Calculated properties

At the r²SCAN+rVV10 level, triclinic F$_3$O$_3$PTi (P-1) shows an incompressibility of 35 GPa.

According to r²SCAN, rhombohedral potassium magnesium vanadate (R-3) has an incompressibility of 62 GPa.

According to r²SCAN+U, rhombohedral Cr$_2$MnNiO$_6$ (R3) has an incompressibility of 223 GPa.

According to r²SCAN, monoclinic Be$_2$O$_5$Y$_2$ (Cc) has an incompressibility of 169 GPa.

According to r²SCAN, Ca3Ag4Pb2 (P-6m2) has an incompressibility of 48 GPa.

According to GGA-PBE, hexagonal AlGe$_2$Pd$_6$ (P-62m) has an incompressibility of 148 GPa.

At the r²SCAN level, orthorhombic B$_2$HLiNb (Pmmn) shows an incompressibility of 101 GPa.

According to r²SCAN, gamma-manganese oxyhydroxide has an incompressibility of 108 GPa. Measurements on it find a bulk modulus of 98 GPa (powder, synchrotron X-ray diffraction in a diamond anvil cell).

According to r²SCAN+rVV10, LaPtAu (Ima2) has an incompressibility of 104 GPa.

According to r²SCAN, TiVNi2Si2 (Pmn21) has an incompressibility of 188 GPa.

At the r²SCAN+rVV10 level, tetragonal AgC$_2$Cs (P4$_2$/mmc) shows an incompressibility of 26 GPa.

At the r²SCAN level, tetragonal Ge$_2$Ni$_2$Th (I4/mmm) shows an incompressibility of 145 GPa.